DFT results

Formula	Symmetry	Case	Theory	Remark	Calculated energy gap [eV]	measured
ordered GaSe0.5S0.5	P-6m2	+2% strain along [1-100], no Poisson relaxation	revPBE+D3(BJ)	-	0.93	-
PbSrRb2Br6	P2_1/c	-2.4% uniaxial strain parallel to [100]	PBE0@PBE	-	4.02	-
ZnSiN2	P-6m2	-	vdW-DF-cx	-	0.00	-
WSSe	-	2D sheet	GFN1-xTB (tight binding)	-	2.11	-
NbWSi2	Pmc2_1	-	DFT-PBE	-	0.00	-
YAl2Ge2	P-3m1	-	revTPSS	-	0.00	-
Ti2HfSr3O9	P4/mmm	(110) plane strained biaxially by +1.6%	DFT-HSE06	-	3.15	-
ordered AlAs0.5Sb0.5	P3m1	-1% uniaxial strain parallel to [1-100]	PBEsol0	-	1.74	-
Al2Co2Ti3	C2/m	(001) plane strained biaxially by -0.75%	DFT-PBEsol	-	0.00	-
MgPbS2	R3m	P = 3 GPa	rev-vdW-DF2	-	1.04	-
SnTiCa2O6	Fm-3m	-	GW (G₀W₀@PBE)	-	5.22	-
GeTiO4	Cmmm	-	WC	-	1.26	-
BiIn2Al2As2Sb	Pmm2	-3% uniaxial strain parallel to [010]	PBE+D3	-	0.00	-
GaN	P6_3/mmc	P = 3 GPa	GW (G₀W₀@PBE)	-	2.37	GaN (P63mc) at ambient pressure: band gap = 3.39 eV (300 K)
HfWS4	P-3m1	-	DFT-HSE06	-	0.00	-
ordered Hf0.25Zr0.5Ti0.25O2	P-42m	P = 5 GPa	r2SCAN0	-	6.21	-
Bi2Te3	R-3m	(0001) plane strained biaxially by -1.2%	PBE+D3(BJ)	-	0.33	unstrained Bi2Te3 (trigonal, R-3m): band gap = 0.13 eV
TiO2	P3_221	(0001) plane strained biaxially by -1.5%	PBEsol0	-	5.81	unstrained TiO2 (phase not stated): band gap = 3.2 eV
GaTlCl2Br2	C2/m	-	rev-vdW-DF2	-	1.85	-
SiGe	C2/m	+1.5% biaxial strain in the (100) plane, other dimensions held	PBE0@PBE	-	1.54	Si0.5Ge0.5 (alloy, amorphous): optical gap = 1.45 eV (film, hydrogenated a-Si,Ge:H, about 50 at.% Ge, glow discharge, Tauc plot)
SnMoSe4	P-6m2	-	vdW-DF-cx	-	0.00	-
ordered InGa0.5Al0.5O3	P-6m2	+1.6% uniaxial strain parallel to [0001]	PBE+D3	-	1.83	-
VHfSe2Te2	-	2D sheet	DFT-r2SCAN	-	0.00	-
tetragonal zircon VBiO4	I4_1/amd	P = 6 GPa	DFT-HSE06	-	3.38	-
Sr2Cs5As3	I4/mmm	(100) plane strained biaxially by +1.5%, remaining dimensions unchanged	WC	-	0.27	-
ordered Mo0.5W0.5SSe	P-6m2	(0001) plane strained biaxially by +1.5%	GW (G₀W₀@PBE)	doubtful	1.02	Mo0.5W0.5SSe (alloy, P63/mmc): optical gap = 1.74 eV (nanostructure, UV-Vis absorbance)
SiO2	Ibam	P = 8 GPa	DFT (LDA)	-	4.90	SiO2 (quartz, P3121) at ambient pressure: band gap = 9.0 eV (approximate)
Mg3Al4	C2/m	+2% biaxial strain in the (001) plane, other dimensions held	rev-vdW-DF2	-	0.00	-
GaSc3YN5	I4mm	fixed YSc3InN5 cell	B3LYP	-	1.77	-
Cu2Pt2Co	R3m	+3% strain along [11-20], no Poisson relaxation	DFT-PBEsol	-	0.00	-
CSi2O6	C222	P = 2 GPa	DFT-PBEsol	-	5.94	-
Cu2NiPbS4	I-4	+0.8% uniaxial strain along [001]	DFT (LDA)	-	0.00	-